Simulation summary

formula; symmetry; case; method; result; experimental value
TiMo3; R-3m; -; PET-OMAD-S (machine-learned potential); ΔEf -0.12 eV per atom; -
alpha-CsSnI3; -; uniaxial strain ∥ [001]: +0.8%; HSE06; calculated direct gap Eg,dir 0.787 eV; -
Ca2ZrSnO6; Fm-3m; -; PBE; volume 13.9 Å³/atom; -
BaCaTi2O6; P4/mmm; under biaxial strain of +4.5% in the (110) plane; r2SCAN; out-of-plane strain normal to (110) -2.530 %; -
Li2VNbSe6; P4/m; at the lattice parameters of Li2TaNbSe6; PBE; magnetization M 0.02 Bohr magnetons per atom; -
h-BN; -; -; rev-vdW-DF2; bulk modulus B 138 GPa; bulk modulus 36 GPa (h-BN)
Ga6PAs5; P3m1; -; GFN1-xTB (tight binding); bulk modulus B 58 GPa; -
Ti3SiC4; P-43m; -; PET-OMat-S (machine-learned potential); bulk modulus B 163 GPa; -
TaMoS4; P-6m2; under biaxial strain of -0.5% in the (0001) plane; PBE+D3(BJ); "electronic density of states near the Fermi level (within about 0.2 eV) 0.386 states/eV per atom; energy relative to the unstrained structure 0.793 meV per atom; average in-plane stress (σxx + σyy)/2 (tensile > 0) -1.383 GPa"; -
1T-TiSSe; P3m1; -; r2SCAN+D3(BJ); "electronic density of states near the Fermi level (within about 0.2 eV) 0.168 states/eV per atom; average Fermi velocity 2.828 10⁵ m/s; GH 28.25 GPa; aggregate Young's modulus Y (VRH) 68.85 GPa; single-crystal elastic constant C11 135.3 GPa; single-crystal elastic constant C12 29.55 GPa"; -
LuPd3; Pm-3m; -; revPBE; volume 17.5 Å³/atom; volume 16.35 Å³/atom (diffraction)
beta-NaFeO2-type MgSiN2; -; -; PBE+D3(BJ); calculated direct gap Eg,dir 4.616 eV; MgSiN2 (Pna21): smallest direct gap 6.35 eV (film, optical transmittance)